ScCu3Ga2O6 [#164] by evGW0@r2SCAN -> computed direct gap Eg,dir 3.439 eV
MgHg3SSe2Te [Cm], +2.4% biaxial strain in the (100) plane by PBEsol+D3(BJ) (remark: doubtful: the gap is so narrow that the bands may be crossed or inverted) -> computed direct gap Eg,dir 0.134 eV
chalcopyrite copper aluminum telluride, -3% isotropic strain within the (100) plane by HSE06 -> computed direct gap Eg,dir 2.170 eV, strain energy Es 11.94 meV/atom, direction-averaged in-plane stress σip (positive for tension) -2.371 GPa; vs observed: unstrained CuAlTe2 (I-42d): band gap = 2.06 eV (approximate)
chalcopyrite CuAlSe2 [I-42d], +2% biaxial strain in the (100) plane, other dimensions held by GGA-PBEsol -> computed direct gap Eg,dir 0.748 eV; vs observed: unstrained CuAlSe2 (chalcopyrite, I-42d): band gap = 2.7 eV (298 K)
Zn2SnSe4 [#82] by r2SCAN+D3(BJ) -> computed direct gap Eg,dir 1.294 eV
AlBN2 [#6], -1.5% isotropic strain within the (100) plane by r2SCAN+rVV10 -> computed direct gap Eg,dir 3.489 eV
γ-H4NBr [P4/nmm], +1.5% uniaxial strain along [100] by MS2 -> computed direct gap Eg,dir 4.997 eV
Li3NbS3Te [#160] by HSE06 -> computed direct gap Eg,dir 3.344 eV
zinc blende magnesium telluride, uniaxial strain ε = -1.2% along [001] by DSH -> computed direct gap Eg,dir 3.691 eV; vs observed: unstrained MgTe (F-43m): band gap = 3.5 eV (quoted in the Experimental column of Table 1)
Pb3SSe2 [#164] by HSE06 -> computed direct gap Eg,dir 0.830 eV
Bi2Te2O7 [#12], uniaxial strain ε = +2% along [100] by GGA-PBEsol -> computed direct gap Eg,dir 2.945 eV
Ga4AlP4As [#44] by HSE06 -> computed direct gap Eg,dir 2.134 eV